Relaxed structures from a DFT study of interstitial O in BN (F-43m)

They can include metastable forms and reference structures, such as a clean host or a free molecule. Learned potentials proposed many of the starting structures, and made any amorphous part.

A periodic cell (B64N64O), relaxed in r2SCAN with forces of up to 0.17 eV/Å left:
129
Lattice="-7.2194 0 7.2194 0 7.2194 7.2194 -7.2194 7.2194 0" pbc="T T T"
B -3.588 1.823 1.79
B -5.406 3.604 1.808
B -7.212 5.411 1.809
B -3.602 5.409 1.806
B -8.992 7.229 1.789
N -2.687 2.715 2.7
N -4.503 4.507 2.707
N -6.309 6.314 2.709
N -8.101 8.129 2.701
B -3.51 0.085 3.58
B -5.394 1.805 3.602
B -7.211 3.607 3.612
B -3.598 3.606 3.608
B -9.012 5.422 3.602
B -5.406 5.41 3.61
B -1.794 5.402 3.614
B -7.211 7.218 3.61
B -3.603 7.212 3.615
B -9.011 9.024 3.612
B -5.415 9.022 3.614
B -7.282 10.755 3.607
N -4.498 2.704 4.509
N -6.307 4.509 4.512
N -2.7 4.502 4.516
N -8.113 6.317 4.511
N -4.506 6.312 4.514
N -6.315 8.117 4.517
N -9.878 8.157 4.508
N -8.151 9.885 4.528
B -7.204 1.798 5.41
B -9.019 3.611 5.41
B -5.403 3.605 5.413
B -10.814 5.436 5.39
B -7.212 5.413 5.413
B -3.6 5.411 5.415
B -12.597 7.222 5.387
B -9.014 7.218 5.419
B -5.407 7.216 5.417
B -10.818 9.021 5.417
B -7.229 8.988 5.441
B -9.047 10.807 5.44
B -5.462 10.704 5.514
B -7.33 12.573 5.512
N -6.304 2.704 6.311
N -8.114 4.512 6.312
N -4.501 4.509 6.315
N -9.917 6.314 6.32
N -6.308 6.314 6.317
N -2.696 6.314 6.315
N -11.721 8.118 6.319
N -8.124 8.103 6.333
N -4.502 8.121 6.315
N -9.933 9.912 6.331
N -6.332 9.848 6.394
N -8.186 11.703 6.393
B -9.009 1.807 7.21
B -10.824 3.613 7.219
B -7.208 3.609 7.212
B -9.017 5.413 7.219
B -5.399 5.417 7.212
B -14.422 7.21 7.216
B -10.825 7.21 7.225
B -7.213 7.209 7.228
B -3.59 7.227 7.206
B -12.624 9.018 7.218
B -9.028 9.008 7.238
B -5.409 8.998 7.248
B -10.825 10.823 7.226
B -9.036 12.627 7.247
B -5.414 12.619 7.221
B -7.236 10.799 7.268
N -8.106 2.71 8.112
N -9.916 4.511 8.118
N -6.304 4.514 8.112
N -11.727 6.309 8.124
N -8.113 6.308 8.125
N -4.486 6.33 8.096
N -13.523 8.118 8.118
N -9.925 8.111 8.133
N -6.308 8.119 8.123
N -2.686 8.13 8.107
N -11.727 9.922 8.122
N -4.5 9.926 8.12
N -9.914 11.728 8.12
N -6.318 11.718 8.132
N -8.107 13.535 8.119
N -8.13 9.905 8.15
B -9.012 3.614 9.015
B -5.401 3.622 9.012
B -7.193 5.415 9.016
B -3.557 5.426 8.98
B -12.625 7.214 9.026
B -9.017 7.208 9.034
B -5.389 7.258 8.982
B -14.423 9.023 9.014
B -10.829 9.019 9.034
B -7.214 9.011 9.042
B -9.025 10.822 9.04
N -11.665 11.759 9.843
N -8.105 4.508 9.927
N -9.918 6.307 9.932
N -6.276 6.368 9.852
N -11.727 8.117 9.933
N -8.114 8.106 9.938
N -4.476 8.154 9.899
N -13.528 9.932 9.927
N -9.931 9.923 9.938
N -6.308 9.922 9.929
N -8.115 11.728 9.928
N -9.88 13.559 9.897
B -5.178 5.637 10.6
B -7.187 7.203 10.83
B -9.017 9.02 10.836
B -10.833 10.851 10.829
N -8.105 6.286 11.738
N -9.919 8.117 11.731
N -6.297 8.114 11.721
N -11.752 9.93 11.737
N -8.111 9.923 11.73
N -9.922 11.739 11.722
O -12.885 12.329 11.692
N -11.559 13.697 11.668
N -13.823 11.438 11.954
B -9.012 7.213 12.635
B -10.822 9.025 12.634
N -8.106 8.117 13.527
N -9.918 9.929 13.529
N -11.74 11.711 13.547
N -13.539 13.511 13.542

A periodic cell (B140N140O, charge +1, net moment 1 μB), relaxed in r2SCAN:
281
Lattice="0 -10.829 -7.2194 10.829 7.2194 0 7.2194 0 10.829" pbc="T T T"
O 0.241 -9.927 -6.318
N 1.529 -9.927 -6.315
N 2.798 -8.068 -6.319
N 9.838 -4.565 -6.331
B 3.675 -9.01 -5.396
B 1.813 -7.217 -5.43
B 5.429 -7.213 -5.411
B 7.204 -5.42 -5.412
B 8.961 -3.621 -5.403
B 10.594 -1.711 -5.322
N 0.885 -8.161 -4.552
N 2.798 -9.931 -4.456
N 4.538 -8.115 -4.501
N 2.704 -6.324 -4.513
N 6.316 -6.316 -4.506
N 4.507 -4.513 -4.508
N 8.098 -4.516 -4.505
N 6.305 -2.707 -4.508
N 9.838 -2.693 -4.46
B 1.812 -9.041 -3.608
B 3.612 -7.22 -3.607
B 7.224 -7.218 -3.605
B 1.802 -5.416 -3.61
B 5.41 -5.416 -3.605
B 9.019 -5.413 -3.61
B 3.606 -3.61 -3.606
B 7.199 -3.611 -3.599
B 10.821 -3.593 -3.612
B 5.408 -1.804 -3.606
B 8.968 -1.797 -3.57
B 10.812 0.004 -3.606
N 2.704 -8.124 -2.714
N 6.325 -8.12 -2.7
N 4.51 -6.319 -2.705
N 8.123 -6.315 -2.705
N 2.703 -4.513 -2.705
N 6.309 -4.515 -2.701
N 9.926 -4.507 -2.717
N 4.509 -2.708 -2.702
N 8.095 -2.709 -2.687
N 11.729 -2.706 -2.716
N 6.314 -0.903 -2.705
N 9.914 -0.9 -2.704
N 8.118 0.905 -2.708
N 11.727 0.895 -2.715
B 3.613 -9.026 -1.802
B 5.416 -7.22 -1.801
B 3.606 -5.417 -1.803
B 7.218 -5.417 -1.801
B 10.828 -5.409 -1.81
B 1.802 -3.61 -1.802
B 5.411 -3.613 -1.799
B 9.019 -3.61 -1.802
B 12.633 -3.612 -1.809
B 3.612 -1.807 -1.802
B 7.209 -1.806 -1.792
B 10.822 -1.802 -1.805
B 5.429 -0.001 -1.811
B 9.017 0.005 -1.8
B 12.63 -0.003 -1.807
B 7.221 1.806 -1.809
B 10.824 1.804 -1.806
N 4.511 -8.12 -0.902
N 8.126 -8.122 -0.898
N 2.702 -6.318 -0.905
N 6.318 -6.32 -0.898
N 9.928 -6.313 -0.906
N 4.509 -4.515 -0.9
N 8.124 -4.517 -0.9
N 11.729 -4.51 -0.91
N 2.704 -2.703 -0.898
N 6.317 -2.714 -0.895
N 9.924 -2.708 -0.907
N 13.528 -2.707 -0.913
N 0.885 -0.863 -0.862
N 4.537 -0.912 -0.907
N 8.12 -0.902 -0.899
N 11.726 -0.903 -0.907
N 6.324 0.902 -0.904
N 9.923 0.905 -0.903
N 8.118 2.706 -0.905
N 11.728 2.707 -0.903
N 9.915 4.508 -0.906
B 5.41 -9.025 -0.002
B 3.605 -7.219 -0.001
B 7.222 -7.223 0.004
B 5.415 -5.418 0.003
B 9.027 -5.417 0.001
B 12.631 -5.413 -0.007
B 3.613 -3.616 0.004
B 7.224 -3.616 0.003
B 10.826 -3.609 -0.004
B 14.424 -3.612 -0.015
B 1.812 -1.808 0.017
B 5.432 -1.817 0.005
B 9.023 -1.806 0.001
B 12.626 -1.804 -0.005
B 3.674 -0.018 -0.014
B 7.225 0 0.002
B 10.824 0.001 -0.001
B 5.432 1.806 -0.004
B 9.022 1.806 0
B 12.63 1.803 0
B 7.21 3.601 -0.003
B 10.823 3.607 -0.003
B 8.969 5.375 -0.009
N 6.318 -8.126 0.911
N 4.51 -6.318 0.903
N 8.127 -6.327 0.91
N 11.733 -6.314 0.896
N 2.705 -4.511 0.902
N 6.326 -4.524 0.906
N 9.928 -4.513 0.899
N 13.527 -4.512 0.892
N 4.537 -2.729 0.906
N 8.125 -2.712 0.903
N 11.726 -2.706 0.897
N 15.313 -2.707 0.88
N 2.797 -0.959 0.907
N 6.327 -0.907 0.906
N 9.925 -0.903 0.901
N 13.525 -0.9 0.896
N 4.537 0.899 0.905
N 8.124 0.904 0.904
N 11.726 0.904 0.9
N 6.319 2.704 0.904
N 9.924 2.711 0.902
N 8.096 4.495 0.902
N 11.73 4.517 0.901
B 7.214 -9.04 1.806
B 5.41 -7.22 1.805
B 9.036 -7.221 1.805
B 7.226 -5.422 1.809
B 10.833 -5.41 1.798
B 5.431 -3.625 1.808
B 9.027 -3.612 1.805
B 12.626 -3.609 1.797
B 16.189 -3.616 1.762
B 3.663 -1.845 1.816
B 7.229 -1.81 1.808
B 10.826 -1.805 1.803
B 14.417 -1.802 1.793
B 5.438 -0.008 1.814
B 9.026 0 1.806
B 12.624 0.002 1.802
B 7.226 1.804 1.808
B 10.825 1.806 1.804
B 14.436 1.805 1.805
B 9.019 3.608 1.804
B 12.635 3.608 1.807
B 10.822 5.415 1.788
B 2.017 -0.076 1.881
N 6.229 -9.939 2.652
N 8.139 -8.158 2.744
N 6.32 -6.327 2.712
N 9.937 -6.315 2.705
N 4.516 -4.516 2.707
N 8.127 -4.518 2.71
N 11.731 -4.51 2.704
N 15.313 -4.521 2.693
N 6.329 -2.716 2.711
N 9.927 -2.709 2.708
N 13.524 -2.705 2.701
N 4.541 -0.915 2.72
N 8.127 -0.904 2.71
N 11.725 -0.901 2.705
N 15.315 -0.895 2.699
N 6.329 0.901 2.714
N 9.925 0.904 2.708
N 13.526 0.907 2.704
N 8.124 2.709 2.711
N 11.727 2.712 2.705
N 9.926 4.522 2.703
N 13.545 4.508 2.708
N 11.747 6.352 2.67
B 9.238 -8.95 3.536
B 17.814 -3.702 3.516
B 7.215 -7.221 3.626
B 10.881 -7.182 3.601
B 5.412 -5.414 3.611
B 9.03 -5.414 3.608
B 12.641 -5.405 3.606
B 7.227 -3.614 3.612
B 10.828 -3.609 3.608
B 14.418 -3.611 3.601
B 5.434 -1.814 3.619
B 9.027 -1.806 3.611
B 12.623 -1.803 3.607
B 16.18 -1.791 3.595
B 3.664 -0.01 3.649
B 7.229 -0.003 3.616
B 10.826 0.002 3.61
B 14.417 0.01 3.606
B 5.436 1.805 3.622
B 9.026 1.805 3.612
B 12.627 1.809 3.608
B 10.827 3.614 3.606
B 14.443 3.605 3.613
B 12.642 5.415 3.608
N 8.123 -6.323 4.514
N 11.755 -6.299 4.514
N 6.32 -4.517 4.513
N 9.928 -4.515 4.514
N 13.532 -4.508 4.512
N 4.518 -2.712 4.513
N 8.126 -2.71 4.516
N 11.727 -2.708 4.513
N 15.314 -2.704 4.511
N 6.329 -0.906 4.52
N 9.927 -0.902 4.514
N 13.523 -0.899 4.511
N 17.058 -0.848 4.525
N 4.539 0.902 4.534
N 8.127 0.903 4.518
N 11.727 0.906 4.511
N 15.314 0.922 4.51
N 9.927 2.712 4.511
N 13.529 2.715 4.51
N 11.73 4.523 4.502
N 13.545 6.315 4.513
B 7.217 -5.413 5.418
B 10.832 -5.411 5.415
B 5.417 -3.613 5.415
B 9.026 -3.61 5.417
B 12.625 -3.609 5.416
B 7.226 -1.808 5.418
B 10.826 -1.805 5.415
B 14.414 -1.798 5.42
B 5.43 -0.003 5.428
B 9.027 0 5.417
B 12.626 0.004 5.414
B 16.188 0.041 5.42
B 7.226 1.805 5.42
B 10.829 1.809 5.413
B 14.426 1.818 5.411
B 9.026 3.612 5.415
B 12.631 3.617 5.409
B 14.443 5.408 5.416
N 8.122 -4.513 6.319
N 6.319 -2.711 6.317
N 9.925 -2.707 6.322
N 8.125 -0.902 6.323
N 11.727 -0.903 6.318
N 15.312 -0.891 6.326
N 6.325 0.903 6.327
N 9.928 0.904 6.32
N 13.532 0.909 6.311
N 17.135 0.906 6.319
N 11.732 2.713 6.311
N 15.339 2.71 6.315
N 13.535 4.513 6.313
N 15.342 6.314 6.315
B 7.217 -3.61 7.221
B 9.024 -1.803 7.224
B 7.221 -0.003 7.222
B 10.833 0.002 7.217
B 14.424 0.007 7.223
B 9.03 1.808 7.219
B 12.643 1.81 7.206
B 16.237 1.81 7.221
B 10.833 3.616 7.211
B 14.438 3.611 7.215
B 16.24 5.408 7.214
N 8.119 -2.701 8.13
N 6.308 -0.906 8.118
N 9.925 -0.9 8.131
N 8.125 0.903 8.13
N 11.755 0.904 8.103
N 9.937 2.71 8.118
N 13.541 2.71 8.114
N 17.144 2.707 8.121
N 15.338 4.511 8.117
B 7.205 -1.809 9.021
B 9.033 0.016 9.024
B 10.881 1.813 8.986
B 12.645 3.615 9.014
B 16.237 3.605 9.019
B 14.424 5.411 9.013
N 10.017 0.905 9.873
N 11.756 2.716 9.916
N 13.535 4.513 9.921

A periodic cell (B64N64O, charge +1, net moment 1 μB), relaxed in HSE06:
129
Lattice="-7.2194 0 7.2194 0 7.2194 7.2194 -7.2194 7.2194 0" pbc="T T T"
B -5.41 5.415 0.016
B -5.416 3.611 1.809
B -1.845 3.636 1.812
B -0.228 1.894 1.895
N -2.731 2.715 2.715
N -4.511 4.514 2.707
N -6.299 6.351 2.672
N -8.202 8.131 2.753
B -5.416 1.807 3.613
B -1.844 1.811 3.638
B -7.213 3.611 3.613
B -3.619 3.614 3.616
B -0.012 3.611 3.612
B -9.024 5.414 3.61
B -5.408 5.414 3.61
B -1.799 5.409 3.615
B -7.22 7.233 3.608
B -5.408 9.008 3.61
N -4.511 2.707 4.514
N -6.312 4.511 4.511
N -2.708 4.511 4.511
N -8.112 6.316 4.501
N -4.511 6.315 4.509
N -9.927 8.119 4.512
N -6.315 8.121 4.503
N -8.124 9.927 4.51
B -5.41 0.014 5.416
B -9.024 3.609 5.415
B -5.408 3.608 5.417
B -1.798 3.613 5.411
B -10.826 5.413 5.415
B -7.214 5.412 5.413
B -3.619 5.408 5.41
B -0.012 5.412 5.413
B -9.008 7.218 5.408
B -5.416 7.215 5.413
B -1.845 7.212 5.387
B -10.791 9.03 5.39
B -7.216 9.026 5.413
B -3.623 9.024 5.409
B -5.419 10.83 5.414
N -8.112 4.501 6.316
N -4.511 4.509 6.315
N -9.899 6.307 6.306
N -6.315 6.313 6.313
N -2.731 6.308 6.307
N -11.648 8.121 6.269
N -8.112 8.121 6.311
N -4.521 8.122 6.311
N -9.905 9.933 6.308
N -6.317 9.929 6.313
N -8.124 11.731 6.314
N -6.299 2.672 6.351
B -0.23 7.127 7.128
B -12.422 9.099 7.148
B -7.22 3.606 7.235
B -9.009 5.407 7.219
B -5.415 5.412 7.217
B -1.845 5.386 7.214
B -10.765 7.204 7.206
B -7.213 7.217 7.219
B -3.63 7.213 7.215
B -9.003 9.028 7.215
B -5.42 9.024 7.219
B -1.866 9.035 7.208
B -7.217 10.83 7.218
B -3.623 10.835 7.219
B -10.79 10.854 7.214
N -8.202 2.754 8.131
N -9.927 4.512 8.119
N -6.315 4.503 8.121
N -11.648 6.269 8.122
N -8.111 6.311 8.121
N -4.521 6.311 8.122
O -14.188 8.118 8.115
N -12.92 8.125 8.127
N -9.897 8.121 8.121
N -6.317 8.121 8.121
N -2.736 8.121 8.12
N -8.112 9.931 8.121
N -4.521 9.931 8.12
N -11.645 9.974 8.12
N -9.926 11.73 8.123
N -6.316 11.739 8.12
N -8.203 13.487 8.111
B -5.408 3.608 9.009
B -10.792 5.388 9.032
B -7.216 5.412 9.028
B -3.623 5.407 9.026
B -9.003 7.214 9.03
B -5.42 7.218 9.026
B -1.865 7.207 9.036
B -10.764 9.038 9.04
B -7.213 9.025 9.027
B -3.63 9.029 9.03
B -9.008 10.836 9.026
B -7.221 12.637 9.01
B -12.425 7.147 9.102
N -8.124 4.51 9.927
N -9.905 6.309 9.933
N -6.317 6.313 9.928
N -8.112 8.121 9.931
N -4.521 8.12 9.931
N -13.552 9.886 9.887
N -9.898 9.936 9.936
N -6.315 9.929 9.929
N -11.74 11.721 9.928
N -8.111 11.741 9.927
N -9.95 13.527 9.934
N -11.645 8.119 9.975
B -5.419 5.412 10.831
B -7.216 7.216 10.832
B -3.623 7.218 10.836
B -9.008 9.025 10.837
B -10.826 10.829 10.83
B -10.79 7.212 10.856
N -8.124 6.314 11.731
N -9.926 8.123 11.73
N -6.316 8.12 11.738
N -11.74 9.928 11.721
N -8.111 9.927 11.741
N -13.542 11.73 11.73
N -9.925 11.731 11.731
N -11.74 13.533 11.74
B -7.221 9.008 12.638
N -8.203 8.111 13.486
N -9.95 9.934 13.527
N -11.74 11.74 13.533
N -13.554 13.573 13.572

A periodic cell (B64N64O), relaxed in HSE06:
129
Lattice="-7.2194 0 7.2194 0 7.2194 7.2194 -7.2194 7.2194 0" pbc="T T T"
B -5.416 3.617 1.808
B -1.842 3.636 1.807
B -0.223 1.866 1.869
N -2.729 2.715 2.716
N -4.509 4.514 2.707
N -6.3 6.352 2.672
N -8.21 8.131 2.761
B -5.416 1.807 3.618
B -1.842 1.806 3.638
B -7.214 3.613 3.615
B -3.619 3.614 3.615
B -0.004 3.605 3.607
B -9.024 5.413 3.611
B -5.41 5.422 3.602
B -1.796 5.41 3.614
B -7.22 7.232 3.6
N -4.508 2.707 4.514
N -6.311 4.512 4.511
N -2.706 4.511 4.511
N -8.112 6.314 4.502
N -4.509 6.316 4.508
N -9.925 8.119 4.51
N -6.315 8.121 4.501
N -8.122 9.927 4.509
B -9.024 3.61 5.415
B -5.41 3.602 5.423
B -10.827 5.415 5.416
B -7.214 5.41 5.411
B -3.619 5.409 5.409
B -0.004 5.418 5.42
B -12.625 7.239 5.434
B -9.01 7.217 5.408
B -5.416 7.216 5.408
B -1.843 7.216 5.388
B -10.79 9.023 5.394
B -7.216 9.025 5.409
B -3.622 9.025 5.407
B -9.014 10.832 5.412
N -6.3 2.674 6.349
N -8.112 4.502 6.314
N -4.508 4.509 6.314
N -9.897 6.306 6.305
N -6.314 6.312 6.312
N -2.73 6.307 6.307
N -11.636 8.129 6.261
N -8.11 8.12 6.312
N -4.521 8.121 6.311
N -9.901 9.935 6.307
N -6.317 9.929 6.312
N -8.123 11.732 6.315
B -7.22 3.598 7.234
B -12.625 5.431 7.242
B -9.01 5.406 7.218
B -5.415 5.406 7.217
B -1.843 5.386 7.217
B -10.777 7.206 7.207
B -7.212 7.215 7.218
B -3.626 7.213 7.214
B -0.226 7.156 7.158
B -9.008 9.028 7.215
B -5.419 9.027 7.218
B -1.861 9.038 7.206
B -12.439 9.061 7.182
B -10.791 10.849 7.22
B -7.215 10.834 7.219
B -3.622 10.837 7.218
N -8.207 2.761 8.131
N -9.924 4.51 8.12
N -6.315 4.501 8.12
N -11.636 6.261 8.13
N -8.11 6.311 8.12
N -4.52 6.311 8.121
O -14.235 8.116 8.125
N -12.937 8.123 8.12
N -9.897 8.121 8.121
N -6.314 8.121 8.121
N -2.734 8.121 8.121
N -8.111 9.931 8.122
N -4.52 9.931 8.121
N -11.637 9.981 8.114
N -9.925 11.732 8.123
N -6.317 11.741 8.121
N -8.21 13.481 8.112
B -10.791 5.392 9.024
B -7.215 5.408 9.027
B -3.622 5.404 9.027
B -9.007 7.214 9.03
B -5.418 7.216 9.028
B -1.861 7.204 9.04
B -10.777 9.037 9.038
B -7.212 9.027 9.028
B -3.626 9.029 9.031
B -12.625 10.81 9.004
B -9.011 10.836 9.027
B -7.22 12.645 9.012
B -12.438 7.183 9.06
N -8.123 4.509 9.927
N -9.901 6.307 9.934
N -6.317 6.313 9.93
N -8.11 8.122 9.93
N -4.52 8.121 9.931
N -13.56 9.887 9.887
N -9.898 9.936 9.937
N -6.314 9.93 9.93
N -11.74 11.72 9.928
N -8.112 11.74 9.928
N -9.952 13.526 9.936
N -11.636 8.113 9.981
B -7.215 7.217 10.836
B -3.622 7.216 10.839
B -12.625 9.003 10.812
B -9.01 9.026 10.837
B -10.827 10.828 10.829
B -12.635 12.63 10.833
B -10.791 7.219 10.851
N -8.122 6.315 11.732
N -9.924 8.123 11.732
N -6.315 8.121 11.742
N -11.739 9.927 11.72
N -8.113 9.927 11.741
N -13.539 11.731 11.731
N -9.926 11.731 11.731
N -11.74 13.534 11.742
B -7.22 9.01 12.646
B -12.635 10.831 12.631
N -8.209 8.113 13.481
N -9.951 9.935 13.526
N -11.739 11.741 13.534
N -13.56 13.573 13.575

A periodic cell (B64N64O, charge -2), relaxed in HSE06 with forces of up to 0.12 eV/Å left:
129
Lattice="-7.2194 0 7.2194 0 7.2194 7.2194 -7.2194 7.2194 0" pbc="T T T"
B -3.612 3.613 0.043
B -5.412 5.413 0.043
N -2.708 2.708 2.708
N -4.513 4.513 2.709
N -6.316 6.318 2.707
N -8.121 8.122 2.706
B -3.612 0.043 3.613
B -3.609 3.61 3.609
B -0.042 3.612 3.614
B -8.982 5.414 3.612
B -5.416 5.417 3.611
B -7.22 7.221 3.618
B -9.023 9.023 3.618
B -5.413 8.983 3.612
N -4.512 2.71 4.512
N -6.315 4.512 4.512
N -2.709 4.513 4.512
N -8.104 6.331 4.512
N -4.512 6.318 4.511
N -9.913 8.141 4.512
N -6.33 8.105 4.511
N -8.14 9.913 4.511
B -5.411 0.042 5.413
B -8.983 3.614 5.413
B -5.415 3.61 5.418
B -7.218 5.419 5.42
B -3.609 5.417 5.416
B -0.042 5.412 5.414
B -9.026 7.218 5.424
B -5.419 7.221 5.42
B -10.825 9.026 5.42
B -7.216 9.027 5.425
B -3.613 8.985 5.413
B -9.024 10.826 5.419
N -6.317 2.708 6.316
N -8.104 4.513 6.33
N -4.511 4.513 6.315
N -9.91 6.335 6.333
N -6.317 6.318 6.317
N -2.708 6.317 6.316
N -11.73 8.14 6.33
N -8.122 8.123 6.319
N -4.512 8.105 6.33
N -9.926 9.928 6.316
N -6.333 9.911 6.333
N -8.14 11.731 6.331
B -7.22 3.618 7.221
B -9.027 5.424 7.218
B -5.418 5.419 7.221
B -10.82 7.217 7.218
B -7.222 7.224 7.224
B -3.617 7.222 7.221
B -12.627 9.023 7.221
B -9.022 9.022 7.225
B -5.424 9.028 7.218
B -10.825 10.825 7.221
B -7.215 10.821 7.219
B -9.022 12.629 7.221
N -8.122 2.709 8.12
N -9.912 4.513 8.139
N -6.33 4.513 8.104
N -11.731 6.331 8.14
N -8.121 6.32 8.122
N -4.512 6.331 8.103
N -13.537 8.122 8.12
N -9.924 8.123 8.122
N -6.319 8.122 8.122
N -2.707 8.122 8.121
N -11.732 9.914 8.104
N -8.122 9.926 8.122
N -4.512 9.914 8.139
N -9.913 11.733 8.103
N -6.33 11.732 8.14
N -8.121 13.538 8.121
B -9.024 3.617 9.025
B -5.413 3.613 8.984
B -10.825 5.418 9.026
B -7.217 5.424 9.029
B -3.611 5.413 8.984
B -12.627 7.221 9.023
B -9.021 7.223 9.023
B -5.423 7.217 9.029
B -14.435 9.029 9.028
B -10.821 9.027 9.029
B -7.222 9.023 9.022
B -3.616 9.025 9.024
B -9.028 10.822 9.029
B -5.418 10.826 9.026
B -7.22 12.629 9.025
B -9.028 14.436 9.029
N -11.732 11.732 9.733
N -8.14 4.513 9.913
N -9.927 6.318 9.926
N -6.333 6.333 9.911
N -11.732 8.104 9.913
N -8.121 8.123 9.924
N -4.511 8.141 9.912
N -13.538 9.927 9.925
N -9.911 9.912 9.911
N -6.317 9.927 9.927
N -8.104 11.732 9.912
N -9.926 13.538 9.925
B -9.025 5.419 10.826
B -10.824 7.221 10.827
B -7.217 7.217 10.822
B -9.027 9.028 10.822
B -5.417 9.025 10.827
B -7.22 10.826 10.827
B -10.883 10.882 10.883
B -12.58 12.582 10.881
N -8.139 6.33 11.731
N -9.912 8.105 11.733
N -6.33 8.14 11.73
N -11.733 9.735 11.73
N -8.104 9.913 11.732
N -13.73 11.731 11.73
O -11.732 11.734 11.734
N -9.733 11.734 11.731
N -11.73 13.731 11.73
B -9.022 7.22 12.628
B -7.22 9.023 12.628
B -12.582 10.883 12.582
B -10.879 12.583 12.584
N -8.122 8.123 13.536
N -9.926 9.928 13.535
N -13.535 13.535 13.534
N -11.731 11.732 13.731
B -9.029 9.029 14.436
B -14.434 14.435 14.434

A periodic cell (B64N64O, charge -1, net moment 1 μB), relaxed in HSE06 with forces of up to 0.18 eV/Å left:
129
Lattice="-7.2194 0 7.2194 0 7.2194 7.2194 -7.2194 7.2194 0" pbc="T T T"
B -3.608 3.61 0.049
B -5.417 5.416 0.05
B -7.219 7.219 0.002
B -3.612 1.809 1.809
B -5.419 3.609 1.814
B -3.606 5.417 1.812
B -5.414 7.219 1.808
B -7.217 9.025 1.808
N -2.702 2.711 2.711
N -4.512 4.514 2.713
N -6.322 6.316 2.71
N -8.123 8.121 2.706
B -3.606 0.053 3.613
B -5.419 1.812 3.61
B -3.607 3.61 3.612
B -0.012 3.602 3.606
B -9.011 5.425 3.606
B -5.42 5.415 3.612
B -7.226 7.217 3.617
B -3.605 7.214 3.61
B -9.016 9.029 3.616
B -5.42 8.972 3.611
N -4.512 2.712 4.513
N -6.323 4.513 4.513
N -2.703 4.512 4.511
N -8.121 6.326 4.511
N -4.513 6.313 4.511
N -9.909 8.145 4.512
N -6.333 8.1 4.513
N -8.123 9.921 4.512
B -5.415 0.054 5.42
B -9.012 3.606 5.426
B -5.42 3.61 5.416
B -7.227 5.417 5.417
B -3.606 5.415 5.415
B -0.011 5.419 5.425
B -9.025 7.226 5.422
B -5.42 7.212 5.418
B -10.824 9.031 5.419
B -7.219 9.019 5.422
B -3.611 8.973 5.419
B -9.018 10.829 5.417
N -6.324 2.709 6.313
N -8.12 4.512 6.324
N -4.513 4.512 6.31
N -9.918 6.336 6.336
N -6.322 6.314 6.315
N -2.702 6.315 6.312
N -11.732 8.145 6.332
N -8.122 8.123 6.323
N -4.513 8.1 6.331
N -9.923 9.93 6.315
N -6.326 9.908 6.336
N -8.123 11.731 6.323
B -5.414 1.807 7.219
B -7.227 3.615 7.217
B -3.605 3.608 7.214
B -9.026 5.42 7.226
B -5.419 5.417 7.214
B -10.829 7.226 7.227
B -7.221 7.22 7.224
B -3.612 7.218 7.218
B -9.024 9.024 7.224
B -5.416 9.019 7.227
B -1.81 9.024 7.222
B -7.218 10.824 7.227
B -9.017 12.63 7.215
N -8.123 2.707 8.121
N -9.912 4.512 8.142
N -6.337 4.513 8.096
N -11.732 6.33 8.141
N -8.123 6.319 8.123
N -4.513 6.334 8.098
N -13.538 8.122 8.121
N -9.926 8.122 8.124
N -6.318 8.122 8.123
N -2.71 8.122 8.123
N -11.732 9.911 8.097
N -8.122 9.924 8.123
N -4.513 9.916 8.141
N -9.906 11.732 8.096
N -6.331 11.732 8.142
N -8.122 13.536 8.123
B -9.017 3.614 9.03
B -5.418 3.609 8.961
B -7.215 5.42 9.025
B -3.609 5.413 8.963
B -9.022 7.221 9.027
B -5.417 7.222 9.024
B -1.809 7.218 9.026
B -10.829 9.022 9.023
B -7.222 9.023 9.027
B -9.029 10.824 9.025
B -7.225 12.63 9.03
N -11.734 11.73 9.701
N -8.122 4.512 9.923
N -9.923 6.314 9.929
N -6.322 6.33 9.914
N -11.732 8.101 9.915
N -8.122 8.122 9.925
N -4.512 8.143 9.915
N -13.531 9.924 9.922
N -9.921 9.912 9.912
N -6.321 9.931 9.93
N -8.122 11.734 9.921
N -9.934 13.539 9.923
B -9.016 5.416 10.831
B -7.213 7.221 10.825
B -9.029 9.024 10.825
B -10.913 10.825 10.821
B -7.228 10.829 10.831
B -12.549 12.634 10.827
N -8.119 6.321 11.732
N -9.912 8.103 11.732
N -6.331 8.143 11.732
N -11.74 9.736 11.739
N -8.124 9.923 11.733
N -13.651 11.719 11.744
O -11.716 11.735 11.682
N -9.802 11.744 11.743
N -11.727 13.731 11.741
B -9.017 7.216 12.63
B -7.227 9.028 12.63
B -12.59 10.814 12.654
B -10.878 12.652 12.658
N -8.123 8.123 13.537
N -9.934 9.924 13.54
N -13.531 13.54 13.541
N -11.734 11.731 13.706
